DFT results

CaAu$_2$GaAl (P4/nmm) by DFT-r2SCAN => G 24.3 GPa, E 66.7 GPa, Poisson's ratio σ 0.37, density 8.72 g/cm3, B 84.7 GPa, universal anisotropy 0.28
YMg$_{11}$Pd (C2/m) by DFT-r2SCAN => G 28.5 GPa, E 71.1 GPa, Poisson's ratio σ 0.25, density 2.67 g/cm3, B 47.0 GPa, universal anisotropy 0.45
Y$_2$TaC$_2$ (C2/c) by DFT-r2SCAN => G 89.6 GPa, E 216 GPa, Poisson's ratio σ 0.21, density 7.34 g/cm3, B 121 GPa, universal anisotropy 0.32
ordered Sr$_{0.8}$Ca$_{0.2}$Au (P4/mmm) by DFT-r2SCAN => G 19.8 GPa, E 51.9 GPa, Poisson's ratio σ 0.31, density 8.54 g/cm3, B 45.6 GPa, universal anisotropy 0.00
ordered W$_{0.75}$Mo$_{0.25}$TeSe (P$\bar{6}$m2) by r2SCAN+rVV10 => G 35.0 GPa, E 83.7 GPa, Poisson's ratio σ 0.20, density 8.86 g/cm3, B 37.0 GPa, universal anisotropy 3.1
La$_2$GaAl$_2$Ge (P$\bar{6}$m2) by DFT-r2SCAN => G 55.4 GPa, E 133 GPa, Poisson's ratio σ 0.20, density 5.44 g/cm3, B 71.0 GPa, universal anisotropy 0.19
YSnOS2 (P4/nmm) by r2SCAN+rVV10 => G 32.9 GPa, E 84.3 GPa, Poisson's ratio σ 0.28, density 4.78 g/cm3, B 54.4 GPa, universal anisotropy 2.0
Ca$_2$MgPt$_3$Ge$_4$ (P$\bar{4}$m2) by DFT-r2SCAN => G 29.3 GPa, E 80.1 GPa, Poisson's ratio σ 0.37, density 8.46 g/cm3, B 99.7 GPa, universal anisotropy 0.40
Ca$_2$LaGa$_6$ (P6/mmm) by DFT-r2SCAN => G 46.1 GPa, E 110 GPa, Poisson's ratio σ 0.19, density 5.05 g/cm3, B 57.2 GPa, universal anisotropy 0.38
MoFe$_5$ (F$\bar{4}$3m) by DFT-r2SCAN => G 87.9 GPa, E 221 GPa, Poisson's ratio σ 0.26, density 8.31 g/cm3, B 153 GPa, universal anisotropy 0.43
Au$_2$SiS$_3$ (Cmc2$_1$) by r2SCAN+rVV10 => G 14.3 GPa, E 36.7 GPa, Poisson's ratio σ 0.28, density 6.43 g/cm3, B 22.2 GPa, universal anisotropy 4.3
SrTiRuP2 (I-4m2) by DFT-r2SCAN => G 29.5 GPa, E 79.7 GPa, Poisson's ratio σ 0.35, density 5.17 g/cm3, B 86.0 GPa, universal anisotropy 0.53
Hf$_2$ZrFeCu$_2$Al$_3$ (Amm2) by DFT-r2SCAN => G 65.6 GPa, E 169 GPa, Poisson's ratio σ 0.29, density 8.14 g/cm3, B 133 GPa, universal anisotropy 0.74
C10H18AgN3O6 (P-1) by r2SCAN+rVV10 => G 7.1 GPa, E 18.8 GPa, Poisson's ratio σ 0.33, density 1.93 g/cm3, B 16.0 GPa, universal anisotropy 3.6
CoRh2Te4 (C2/m) by DFT-r2SCAN => G 39.6 GPa, E 99.8 GPa, Poisson's ratio σ 0.26, density 8.35 g/cm3, B 67.5 GPa, universal anisotropy 0.59
ordered Mg$_{0.5}$Cd$_{0.5}$Se$_{0.5}$S$_{0.5}$ (P3m1) by r2SCAN+rVV10 => G 16.2 GPa, E 44.4 GPa, Poisson's ratio σ 0.37, density 4.04 g/cm3, B 56.7 GPa, universal anisotropy 0.16
SrLaPd$_2$ (P2$_1$/m) by DFT-r2SCAN => G 19.3 GPa, E 51.6 GPa, Poisson's ratio σ 0.34, density 6.86 g/cm3, B 52.3 GPa, universal anisotropy 0.66
Li2PdH2 (I4/mmm) by DFT-r2SCAN => G 32.8 GPa, E 80.1 GPa, Poisson's ratio σ 0.22, density 4.15 g/cm3, B 47.3 GPa, universal anisotropy 0.26
Li$_3$YBi$_2$ (P$\bar{3}$m1) by DFT-r2SCAN => G 31.8 GPa, E 76.0 GPa, Poisson's ratio σ 0.20, density 6.44 g/cm3, B 41.7 GPa, universal anisotropy 0.84
Ca$_4$Hf$_4$O$_{11}$ (Pm) by DFT-r2SCAN => G 90.4 GPa, E 225 GPa, Poisson's ratio σ 0.25, density 6.86 g/cm3, B 146 GPa, universal anisotropy 0.11
Ba$_2$Pr$_2$Co$_4$O$_{11}$ (P2/m) by r2SCAN+U => G 76.0 GPa, E 194 GPa, Poisson's ratio σ 0.27, density 6.70 g/cm3, B 142 GPa, universal anisotropy 0.12
CsCrCl3 (C2/c) by r2SCAN+U+rVV10 => G 9.4 GPa, E 24.2 GPa, Poisson's ratio σ 0.29, density 3.53 g/cm3, B 19.3 GPa, universal anisotropy 1.5
orthoferrite samarium ferrite by r2SCAN+U => G 87.9 GPa, E 228 GPa, Poisson's ratio σ 0.30, density 7.22 g/cm3, B 190 GPa, universal anisotropy 0.14 [observed: density 7.26 g/cm³ (orthorhombic), bulk modulus 183 GPa (orthorhombic perovskite, powder, synchrotron XRD in diamond anvil cell)]
Ca$_6$RhSb$_2$ (P$\bar{6}$2m) by r2SCAN+rVV10 => G 24.5 GPa, E 61.5 GPa, Poisson's ratio σ 0.26, density 3.73 g/cm3, B 41.8 GPa, universal anisotropy 0.05